Computed values

tetragonal AGS, (001) in-plane biaxial strain of -1%; PBE; lattice constant a 5.714 Å; lattice constant c 10.76 Å; density 4.569 g/cm³; mean distance to the nearest neighbour 2.373 Å; shortest distance from Ag to its first shell of neighbours 2.551 Å; longest distance from Ag to its first shell of neighbours 2.551 Å [measured: unstrained AgGaS2 (chalcopyrite, I-42d): a = 5.755, c = 10.28 Å (298 K), density = 4.72 g/cm³ (X-ray)]
monoclinic CsCoTe2O8 (No. 12); PBE+U; lattice constant a 9.603 Å; lattice constant b 5.734 Å; lattice constant c 9.173 Å; β of the conventional cell 90.30 °
trigonal ordered W0.5Mo0.5S1.5Te0.5 (No. 156), (0001) in-plane biaxial strain of -1.5%; PBE+D3(BJ); lattice constant a 3.182 Å; lattice constant c 12.59 Å; density 7.578 g/cm³; mean distance to the nearest neighbour 2.452 Å; shortest distance from Mo to its first shell of neighbours 2.386 Å; longest distance from Mo to its first shell of neighbours 2.699 Å
tetragonal Sr2SnZrO6 (No. 123); PBEsol; lattice constant a 5.768 Å; lattice constant c 4.108 Å; density 5.845 g/cm³; mean distance to the nearest neighbour 2.207 Å; shortest distance from O to its first shell of neighbours 2.028 Å; longest distance from O to its first shell of neighbours 2.054 Å
NbPtSe4 (P2/m), at 6 GPa; PBE+D3(BJ); lattice constant a 5.390 Å; lattice constant b 3.556 Å; lattice constant c 6.047 Å; density 8.654 g/cm³; mean distance to the nearest neighbour 2.535 Å
hexagonal CaPt2Al9 (No. 191); PBE; lattice constant a 8.212 Å; lattice constant c 3.933 Å; density 4.865 g/cm³; mean distance to the nearest neighbour 2.635 Å; shortest distance from Ca to its first shell of neighbours 3.478 Å; longest distance from Ca to its first shell of neighbours 3.478 Å
monoclinic VP2O7 (No. 4), (100) in-plane biaxial strain of +2.4%; PBE; lattice constant a 4.821 Å; lattice constant b 8.305 Å; lattice constant c 7.050 Å; density 2.742 g/cm³; mean distance to the nearest neighbour 1.573 Å; shortest distance from P to its first shell of neighbours 1.515 Å [measured: VP2O7 (P21): a = 4.772, b = 7.871, c = 6.862 Å (powder, diffraction, on the paper's own axes)]
rhombohedral ordered In1.5Ga0.5S3 (No. 146), ε_[11-20] = +1.5%, uniaxial; PBE; lattice constant a 6.541 Å; lattice constant c 17.55 Å; density 4.595 g/cm³; mean distance to the nearest neighbour 2.523 Å; shortest distance from Ga to its first shell of neighbours 2.435 Å; longest distance from Ga to its first shell of neighbours 2.618 Å
Nb2AsP (Cm), -0.8% uniaxial strain along [100]; PBE; lattice constant a 11.97 Å; lattice constant b 3.421 Å; lattice constant c 10.23 Å; density 7.225 g/cm³; mean distance to the nearest neighbour 2.557 Å; shortest distance from Nb to its first shell of neighbours 2.523 Å
trigonal ZrNb3Al2C2 (No. 156), pressurized to 6 GPa; r2SCAN; lattice constant a 3.113 Å; lattice constant c 13.97 Å; density 6.344 g/cm³; mean distance to the nearest neighbour 2.349 Å; shortest distance from Al to its first shell of neighbours 2.827 Å; longest distance from Al to its first shell of neighbours 3.113 Å
LaPd2As2 (I4/mmm), -1% biaxial strain in the (001) plane; LDA; lattice constant a 4.204 Å; lattice constant c 10.42 Å; density 9.049 g/cm³; mean distance to the nearest neighbour 2.645 Å; shortest distance from La to its first shell of neighbours 3.224 Å; longest distance from La to its first shell of neighbours 3.347 Å
orthorhombic HfMoO5 (No. 31), pressurized to 2 GPa; PBEsol; lattice constant a 3.811 Å; lattice constant b 3.905 Å; lattice constant c 13.07 Å; density 6.051 g/cm³; mean distance to the nearest neighbour 1.874 Å; shortest distance from O to its first shell of neighbours 1.728 Å
monoclinic ordered Cd0.6Hg0.4S0.4Te0.6 (No. 8); LDA; lattice constant a 22.70 Å; lattice constant b 4.357 Å; lattice constant c 6.120 Å; density 6.753 g/cm³; mean distance to the nearest neighbour 2.613 Å; β of the conventional cell 105.6 °
monoclinic GeSb2S2Te2 (No. 8), pressurized to 1 GPa; r2SCAN; lattice constant a 13.15 Å; lattice constant b 5.808 Å; lattice constant c 11.81 Å; density 5.149 g/cm³; mean distance to the nearest neighbour 2.561 Å; shortest distance from S to its first shell of neighbours 2.329 Å
orthorhombic Mn2CoNi (No. 47), (010) in-plane biaxial strain of +1.2%; PBE; lattice constant a 2.541 Å; lattice constant b 3.512 Å; lattice constant c 5.089 Å; density 8.317 g/cm³; mean distance to the nearest neighbour 2.502 Å; shortest distance from Co to its first shell of neighbours 2.494 Å
tetragonal NaBiO2 (No. 99); PBE; lattice constant a 4.143 Å; density 6.493 g/cm³; mean distance to the nearest neighbour 2.247 Å; shortest distance from Na to its first shell of neighbours 2.280 Å; longest distance from Na to its first shell of neighbours 2.280 Å
orthorhombic SrHfCu8Ge2 (No. 65), (010) in-plane biaxial strain of -0.8%; PBEsol; lattice constant a 4.899 Å; lattice constant b 8.717 Å; lattice constant c 8.129 Å; density 8.798 g/cm³; mean distance to the nearest neighbour 2.525 Å; shortest distance from Sr to its first shell of neighbours 2.863 Å
MnMoGe2 (P21), +2% biaxial strain in the (001) plane; PBE; lattice constant a 5.032 Å; lattice constant b 4.980 Å; lattice constant c 4.882 Å; density 8.040 g/cm³; mean distance to the nearest neighbour 2.515 Å; shortest distance from Ge to its first shell of neighbours 2.510 Å
Ge2PBr, 2D form; PBEsol; lattice constant a 3.729 Å; lattice constant b 4.421 Å; mean distance to the nearest neighbour 2.480 Å; height between the outermost atoms 8.470 Å; shortest distance from Br to its first shell of neighbours 2.659 Å; longest distance from Br to its first shell of neighbours 2.659 Å
tetragonal NiAl7 (No. 139), (001) in-plane biaxial strain of +3.6%; PBEsol; lattice constant a 4.062 Å; lattice constant c 15.28 Å; density 3.260 g/cm³; mean distance to the nearest neighbour 2.731 Å; shortest distance from Ni to its first shell of neighbours 2.685 Å; longest distance from Ni to its first shell of neighbours 2.872 Å
Pt3NiSi4 (Pm), -1% biaxial strain in the (001) plane; PBE; lattice constant a 5.445 Å; lattice constant b 3.534 Å; lattice constant c 6.007 Å; density 10.87 g/cm³; mean distance to the nearest neighbour 2.388 Å; shortest distance from Si to its first shell of neighbours 2.357 Å
SnBi (Cmce); PBE; lattice constant a 11.32 Å; lattice constant b 6.484 Å; lattice constant c 6.593 Å; density 8.998 g/cm³; mean distance to the nearest neighbour 3.233 Å; shortest distance from Bi to another atom 3.337 Å
InGa4As5 (Imm2), -1% biaxial strain in the (001) plane; PBE; lattice constant a 4.085 Å; lattice constant b 20.44 Å; lattice constant c 5.887 Å; density 5.192 g/cm³; mean distance to the nearest neighbour 2.496 Å; shortest distance from In to its first shell of neighbours 2.624 Å
hexagonal Ba2CuS3 (No. 174), pressurized to 1.5 GPa; PBE; lattice constant a 7.179 Å; lattice constant c 4.558 Å; density 3.545 g/cm³; mean distance to the nearest neighbour 2.476 Å; shortest distance from Ba to its first shell of neighbours 2.955 Å; longest distance from Ba to its first shell of neighbours 3.127 Å